Simulation summary

D023 MnPd3
functional: PBE
volume: 15.1 Å³ per atom
expt.: volume 14.83 Å³/atom (diffraction)

W3MoS2Se6 in Pm, -1.5% uniaxial strain along [010]
functional: GFN1-xTB (tight binding)
volume: 18.3 Å³ per atom

GeSb2SeTe3 in Imm2, at 3 GPa
functional: r2SCAN
volume: 29.2 Å³ per atom

CNi2Zn in Fm-3m
functional: PBEsol
volume: 9.8 Å³ per atom

Ga2AlP3 in Cc, +2.25% uniaxial strain along [001]
functional: SevenNet-0 (machine-learned potential)
volume: 21.0 Å³ per atom

L12 ZrIr3 in Pm-3m, +1% biaxial strain in the (001) plane
functional: PBE
volume: 15.9 Å³ per atom
expt.: unstrained ZrIr3 (Pm-3m): volume 15.29 Å³/atom (diffraction)

BiCu3InPd in P-6m2
functional: PBE
volume: 17.6 Å³ per atom

MgZn4O5 in Cm, +1% biaxial strain in the (100) plane
functional: PBEsol
volume: 11.9 Å³ per atom

Cd5S4Se in Imm2
functional: PBEsol
volume: 25.5 Å³ per atom

rock-salt GeSe in Fm-3m
functional: PBEsol
volume: 21.5 Å³ per atom
expt.: GeSe (Pnma): volume 22.57 Å³/atom (diffraction)

ilmenite O3SnZn
functional: rigid-ion Morse (force field)
volume: 11.2 Å³ per atom

Cu2Mn5O14Si4 in P-1
functional: PBE+U
volume: 12.3 Å³ per atom

GeO6SiSn in P2
functional: MACE-MPA-0 (machine-learned potential)
volume: 17.6 Å³ per atom

hexagonal Fe2P, spin-restricted
functional: PBEsol
volume: 10.4 Å³ per atom
expt.: Fe2P (P-62m): volume 11.46 Å³/atom (diffraction)

Ti4AlC2Bi in P-6m2
functional: PBEsol
volume: 14.6 Å³ per atom

lautite (AsCuS) in Pnma, biaxially strained by +1% in the (010) plane
functional: LDA
volume: 18.7 Å³ per atom
expt.: unstrained AsCuS (Pnma): volume 19.37 Å³/atom (diffraction)

Mo6W in Fmmm, biaxially strained by -2% in the (010) plane
functional: PBEsol
volume: 15.1 Å³ per atom

Cu2HgSnO4 in I-42m
functional: MACE-MPA-0 (machine-learned potential)
remark: doubtful: it relaxed to a cell whose proportions differ from the given one's by over 8%
volume: 14.2 Å³ per atom

Ga7Mn2Pb3 in C2/c
functional: PBE
volume: 20.5 Å³ per atom

CaO2Zn in P3m1
functional: rigid-ion Morse (force field)
volume: 15.0 Å³ per atom

AlIn2N4Y in I-4m2
functional: r2SCAN
volume: 12.3 Å³ per atom

HfSi4Ti3 in Pmc2_1
functional: PBEsol
volume: 15.1 Å³ per atom

Se2Zr in P-3m1
functional: LDA
volume: 23.3 Å³ per atom

CNTi2 in P-6m2
functional: PBE
volume: 11.6 Å³ per atom